| formula | space group | case | theory | remark | result | experiment |
|---|---|---|---|---|---|---|
| RbAgMgCl4 | I4mm | - | PET-OMat-S (machine-learned potential) | without LO-TO splitting | highest zone-center phonon 350 cm⁻¹ | - |
| cubic tungsten monocarbide | - | in the TiC lattice | SCAN | doubtful | mean Fermi velocity 7.970 10⁵ m/s | - |
| NaAgLiSb | P63mc | - | r²SCAN+D3(BJ) | - | volume 21.3 Å³ per atom | - |
| InNaNbTe4Tl | I222 | - | TASK | doubtful | hole mass (harmonic mean over directions) 0.525 m_e | - |
| aluminium trichloride | R-3 | P = 6 GPa | DFT (LDA) | - | volume 17.9 Å³ per atom | AlCl3 (C2/m) at ambient pressure: volume 22.09 Å³/atom (diffraction) |
| Al3BaGaO8Sr | P3 | - | DFT-r2SCAN | - | electron effective mass 0.41 electron masses | - |
| ordered HgS0.8Te0.2 | I-4 | - | Stillinger-Weber (force field) | without LO-TO splitting | highest zone-center phonon 344 cm⁻¹ | - |
| AlGeMn2 | I4mm | uniaxial strain ε = +1% along [110] | HSEsol | - | calculated band gap 0.00 eV | - |